DFT results

| Compound | Symmetry | System | Method | Result | lab value |
|---|---|---|---|---|---|
| Hg2Se | C2/c, No. 15 | - | optB86b-vdW | net magnetization 0.00 μB per atom | - |
| CdI2-type GeI2 | - | no spin | r²SCAN+D4 | computed bandgap energy 2.23 eV | GeI2 (P-3m1): band gap 2.59 eV (optical measurement) |
| LiLu2SbO6 | P2_1/c, No. 14 | - | HSE | computed lowest direct bandgap 5.84 eV; mass per unit volume 8.14 g/cm³; formation energy with respect to competing phases 29 meV per atom | - |
| Rb3OCl | R-3c | - | r²SCAN | net magnetization 0.00 μB per atom | - |
| LiV2F6 | P-31c, No. 163 | - | r²SCAN | largest atomic magnetic moment 2.01 μ_B; magnetization 0.60 T; absolute spin polarisation at the Fermi level 100 %; energy advantage of parallel spin alignment over the best alternative arrangement 8 meV per magnetic atom | - |
| zinc-blende CdTe | F-43m, No. 216 | - | HSE06+D3 | volume per atom 33.7 Å^3/atom | volume 34.01 Å³/atom (diffraction) |
| Sc2CO | R-3m, No. 166 | - | r²SCAN | volume per atom 12.0 Å^3/atom | - |
| La2AlGe2 | Cmcm, No. 63 | - | LDA | mass per unit volume 6.31 g/cm³; DOS at EF 0.69 per eV per atom | - |
| MnTiI5 | Ama2, No. 40 | - | r²SCAN+U | largest atomic magnetic moment 4.51 μ_B; magnetization 0.00 T; energy advantage of parallel spin alignment over the best alternative arrangement -26 meV per magnetic atom | - |
| CsBiScF7 | Cmcm | - | HSE | computed lowest direct bandgap 6.61 eV; bandgap calculated with spin–orbit coupling (SOC) 5.44 eV; mass per unit volume 4.97 g/cm³; formation energy with respect to competing phases 15 meV per atom | - |
| EuIn2 | P6_3/mmc, No. 194 | - | r²SCAN | mass per unit volume 7.50 g/cm³; atomization energy per atom 2.97 eV atom⁻¹; DOS at EF 0.16 per eV per atom | - |
| VCl3 | R-3, No. 148 | - | r²SCAN+rVV10 | mass per unit volume 2.85 g/cm³; formation energy with respect to competing phases -54 meV per atom; atomization energy per atom 3.91 eV atom⁻¹ | density 2.82 g/cm³ (293 K, pyknometry), cohesive energy 3.76 eV per atom (heats of formation) |